Eu2O2Se (space group P-3m1, #164), uniaxial strain ε = -1% along [11-20]
functional: SCAN+rVV10
net magnetic moment μ: 2.40 Bohr magnetons per atom

CdZn3S3Te (space group P3m1)
functional: PBEsol
remark: without LO-TO splitting
highest phonon wavenumber at q = 0 (without LO–TO splitting): 331 1/cm

yttrium palladium zinc germanide YPdZnGe2 (space group I-4m2, #119)
functional: PBEsol
bulk resistivity at room temperature: 18.5 μΩ cm

tetragonal WO3 (space group P4/ncc, #130)
functional: rev-vdW-DF2
V/N: 13.6 Å³ per atom
experiment: volume 13.74 Å³/atom (diffraction)

Mg2ZnHg3Se3Te3 (space group Cm, #8)
functional: r2SCAN
computed lowest direct bandgap: 0.454 eV

Ti3Ru2In3 intermetallic (space group P-62m, #189)
functional: PBEsol
V/N: 17.2 Å³ per atom

indium aluminum gallium sulfide In2AlGaS4 (space group Cm, #8), -0.5% (010) biaxial strain
functional: r2SCAN
remark: without LO-TO splitting
highest phonon wavenumber at q = 0 (without LO–TO splitting): 470 1/cm

RhPt2Sn intermetallic (space group P4/mmm, #123), uniaxial strain ε = +2.4% along [110]
functional: PBEsol
wavenumber of the lowest-lying optical phonon at the Brillouin zone centre (negative if imaginary): 99.18 1/cm